DFT results

Calculations on MgPt4Ni2Pd2 intermetallic (Imm2, orthorhombic) with PET-OMat-S (machine-learned potential) yield a formation energy of -0.22 eV per atom.

Calculations on Sc6WO12 (scandium tungsten oxide) (R-3, rhombohedral) with DSH yield a calculated band gap of 5.48 eV.

With MACE-MPA-0+D3(BJ) (machine-learned potential), we obtain for HgZnSSe (P3m1, trigonal) (biaxially strained by -3% in the (10-10) plane) a lowest optical phonon at the zone centre (negative if imaginary) of 28.19 cm⁻¹.

Calculations on Na2BeSnP2 (sodium beryllium tin phosphide) (P3m1, trigonal) with SevenNet-l3i5 (machine-learned potential) yield a shear modulus (Hill average) of 19.52 GPa, a Young's modulus (Hill average) of 50.71 GPa, an elastic constant C11 of 111.2 GPa, an elastic constant C12 of 44.18 GPa, an elastic constant C13 of 14.78 GPa and an elastic constant C33 of 50.03 GPa.

Calculations on NiMgC2O6 (R-3, rhombohedral) with B3PW91 yield a magnetic moment of 0.20 μB per atom.

Calculations on CsNaBr2 (P4/nmm) with r²SCAN yield a volume of 38.3 Å³ per atom.

With HSE06+D3, we obtain for C10H10O4S2 (P-1, triclinic) (pressurized to 4 GPa) a calculated smallest direct gap of 3.943 eV and a hole mass (harmonic mean over directions) of 1.191 m_e.

With PBEsol, we obtain for WNi5Al4 (P4/mmm) (-3% biaxial strain in the (001) plane) a volume of 11.8 Å³ per atom.

With PET-OMat-S (machine-learned potential), we obtain for EuCuSF (P4/nmm) (+2% uniaxial strain along [001]) a volume of 16.8 Å³ per atom. Experiment gives unstrained EuCuSF (P4/nmm) a volume of 16.85 Å³/atom (diffraction).

Calculations on LaY5IrSe2 (Amm2) with PBEsol yield a density of 7.088 g/cm³, a mean distance to the nearest neighbour of 2.926 Å, a lattice constant a of 3.857 Å, a lattice constant b of 14.34 Å, a lattice constant c of 7.911 Å and a mean distance from the Y site to its first shell of neighbours of 2.978 Å.

With PET-OMat-S (machine-learned potential), we obtain for VMnCo6 (P-6m2) a shear modulus (Hill average) of 125.9 GPa, a Young's modulus (Hill average) of 301.9 GPa, an elastic constant C11 of 361.1 GPa, an elastic constant C12 of 99.32 GPa, an elastic constant C13 of 52.85 GPa and an elastic constant C33 of 375.4 GPa.

Calculations on MnP-type WP (Pnma, orthorhombic) (shear strain of +1.8% between the [001] and [100] directions) with PET-OMat-S (machine-learned potential) yield an energy relative to the unstrained cell of 2.208 meV/atom and a shear stress of 2.633 GPa.